[GGA-PBEsol] Ti₂N₂O (Cmc2₁), under biaxial strain of -1.5% in the (010) plane (remark: doubtful): harmonic average of the effective mass of holes over crystal directions = 2.066 m0
[r2SCAN0] ScAlB₂N₄ (Pm), -1% [001] uniaxial strain: theoretical Eg (direct) = 4.670 eV
[non-SCC DFTB (tight binding)] SiO2 (P6222), -1.5% uniaxial strain along [0001]: energy relative to the unstrained structure = 0.884 meV/atom, uniaxial stress (tension positive) = -1.411 GPa
[GGA-PBE] Ge₄Si (Imma), -3% biaxial strain in (010), no Poisson relaxation: theoretical Eg (direct) = 0.210 eV [experimental value: Si0.2Ge0.8 (hexagonal (lonsdaleite, 2H) random alloy, P63/mmc): band gap = 0.57 eV (nanostructure, 4 K, photoluminescence)]
[PW91] Ag₂InTaO₅ (P4mm) (remark: doubtful): DOS within ~0.2 eV of EF = 0.063 states/eV per atom
[GGA-PBE] AuMnV₂O₇ (C2): average electron effective mass = 1.07 m0
[GGA-PBEsol] NiCoB₂ (P2₁/m): mean Ni-site bond distance (CN = 7) = 2.138 angstrom
[r²SCAN] TaNbC₂ (P6̄): average volume per atom = 12 Å³/atom